Computed values

BaCa2Cl6 (P-31m) by r2SCAN+rVV10 → ΔE$_f$ -2.8 eV per atom
Fe$_8$Sr$_8$O$_{23}$ (I4/mmm) by DFT (r2SCAN) → average volume per atom 12 Å3/atom [measured: volume 11.79 Å³/atom (diffraction)]
Zn$_3$HgMg$_8$Te$_{12}$ (P1) by an optimally tuned hybrid with spin-orbit coupling → calculated bandgap energy 3.0 eV
InLuO$_3$ (Ibca) by DFT (r2SCAN) → average volume per atom 14 Å3/atom
Ag$_3$PdLi (C2/c) by r2SCAN+rVV10 → magnetization M 0.0 μB/atom
AlInO$_3$ (P6$_3$/mmc) by hybrid DFT (HSE06) → calculated E$_g$^dir 4.39 eV
ZrCa$_6$O$_8$ (Fm$\bar{3}$m) by hybrid DFT (HSE06) → calculated E$_g$^dir 5.78 eV, calculated band gap in the presence of spin-orbit coupling 5.75 eV, theoretical density 3.51 g/cm^3, formation energy with respect to competing phases 6 meV/atom
ScPrS$_3$ (Pnma) by DFT (r2SCAN) (remark: 4f moments left out) → magnetization M 0.0 μB/atom
HgMg$_2$Se$_3$ (Cmc2$_1$) by hybrid DFT (HSE06) → calculated E$_g$^dir 2.31 eV, calculated band gap in the presence of spin-orbit coupling 2.19 eV
Hf$_3$GeO$_8$ (I$\bar{4}$2m) by the study of doping limits (r2SCAN, against HSE06's band edges) → p-type pinning level E$_{pin}$ − E$_{VBM}$ 1.51 eV
ZrPd5Si (P4/mmm), (001) surface by DFT (r2SCAN) → r²SCAN adsorption energy E$_{ads}$ of molecularly adsorbed H$_2$O -0.27 eV
Ca2Ni3O8 (C2/m), (100) surface by band alignment (HSE06, as a correction to r2SCAN+U+rVV10) (remark: about 3.5 eV more on a face of like energy; a learned potential puts a cut that couldn't be used 0.40 J/m² lower) → hybrid-functional (HSE06) hole barrier ΔE$_v$ from InP for the most stable surface -1.76 eV
half-Heusler SnPdZr by vdW-DF3-opt2 → magnetization M 0.0 μB/atom
AlNi$_{14}$Mn (P4/mmm), (100) face by DFT (r2SCAN) → surface energy σ 2.5 J m-2
ZrY$_3$O$_6$ (R$\bar{3}$), (11$\bar{2}$0) face by r2SCAN+rVV10 → E$_{vac}$ − E$_{VBM}$ 3.1 eV
NiDySi$_2$ (Cmcm), (110) face, no spin by DFT (r2SCAN) → surface energy σ 1.6 J m-2
PbZnO3 (R-3), (0001) surface by r2SCAN+rVV10 → surface energy σ 0.8 J m-2
Cu$_3$Ni$_2$Ba (Cmcm), (120) face, no spin by RPBE (remark: perhaps lowered by a distortion) → surface energy σ 0.8 J m-2
Zr$_6$C$_5$ (C2/m), (021) face by RPA, on RPBE's structures → ΔE$_{ads}$ of CO at the RPA level -1.86 eV
Be$_2$CuRu (P4/mmm) by DFT (r2SCAN) → bulk modulus K 199 GPa
HgHf$_3$N (Cmcm), (011) face by DFT (r2SCAN) → workfunction 3.8 eV
h-yttrium indium oxide by hybrid DFT (HSE06) → calculated E$_g$^dir 3.87 eV
Sn$_2$CdBeAs$_4$ (I$\bar{4}$) by r2SCAN+rVV10 → magnetization M 0.0 μB/atom
Mg15Hf48MnN16 (Fmm2) by DFT (r2SCAN) → ΔE$_f$ -0.7 eV per atom